At the PBE+D3(BJ) level, W2MoVS8 (Pmm2) (-2% biaxial strain in the (010) plane) shows a computed electronic band gap of 0.00 eV.
According to PBEsol, glaserite-type K1.5Na0.5SeO4 (P-3m1) has a computed electronic band gap of 3.82 eV.
At the LDA level, CuHgSBr (Pmma) (+3% biaxial strain in the (100) plane, other dimensions held) shows a computed electronic band gap of 0.65 eV.
According to r2SCAN, SrAlSn (P-6m2) has a computed electronic band gap of 0.00 eV.
At the PBE level, In2AlN3 (Cmc21) (-2.4% biaxial strain in the (100) plane, other dimensions held) shows a computed electronic band gap of 1.11 eV.
At the GW (G0W0 from PBE) level, ScCu2GaO4 (P-3m1) (+1.6% uniaxial strain along [0001], other dimensions held) shows a computed electronic band gap of 2.07 eV.
At the LDA level, W2S3Se (Pmc21) shows a computed electronic band gap of 0.80 eV.
At the GW (G0W0 from PBE) level, ordered Sn0.25Si0.75 (P-4m2) shows a computed electronic band gap of 0.62 eV.
According to PBE, NaMg14Nb (P-6m2) (+3% biaxial strain in the (11-20) plane) has a computed electronic band gap of 0.00 eV.
According to MS2, AgBa3N (P63/mmc) has a computed electronic band gap of 0.00 eV.
According to PBEsol, a nanosheet of ordered GaSe0.5S0.5 (+2% biaxial strain in its plane) has a computed electronic band gap of 1.54 eV.
According to HSE06, ordered Mg0.5Cd0.5S (P3m1) (at 4 GPa) has a computed electronic band gap of 3.40 eV.
According to GLLB-SC, 6H-SiC (P63mc) (+4.5% biaxial strain in the (0001) plane) has a computed electronic band gap of 3.00 eV. In experiments on unstrained SiC (6H, P63mc), the band gap is 3.0 eV (UV-Vis-NIR transmission).
At the PBE0@PBE level, K2CaC2O6 (R-3m) (-3% biaxial strain in the (10-10) plane) shows a computed electronic band gap of 7.43 eV.
At the r2SCAN level, NaBiTe2 (R-3m) shows a computed electronic band gap of 1.41 eV.
At the HSE06 level, SnSi5Ge6 (Pmm2) (remark: doubtful: the step to a band edge, which was taken from another method's bands, may not hold here) shows a computed electronic band gap of 0.82 eV.
According to SCAN, La2ScFeO6 (P4/mmm) has a computed electronic band gap of 0.00 eV.
According to LDA, a nanosheet of ordered InTe0.5Se0.5 has a computed electronic band gap of 1.05 eV.
According to r2SCAN+rVV10, CdZnS2 (Ima2) has a computed electronic band gap of 1.85 eV.
At the PBE level, AuVTe2 (P-3m1) (remark: not the ground state) shows a computed electronic band gap of 0.00 eV.
According to PBE0@PBE, a nanosheet of In3Al2GaSe4Te2 (+3% uniaxial strain along a shortest lattice vector, other dimensions held) has a computed electronic band gap of 2.85 eV.
At the r2SCAN level, rhombohedral BiAlO3 (R3c) (+5.4% shear strain between [0001] and [1-100]) shows a computed electronic band gap of 3.25 eV.
According to PBE, a nanosheet of ordered AlSe0.5S0.5 has a computed electronic band gap of 2.05 eV.
At the PBE level, ordered Ta0.25Nb0.75N (R-3m) (at 2 GPa) shows a computed electronic band gap of 0.00 eV.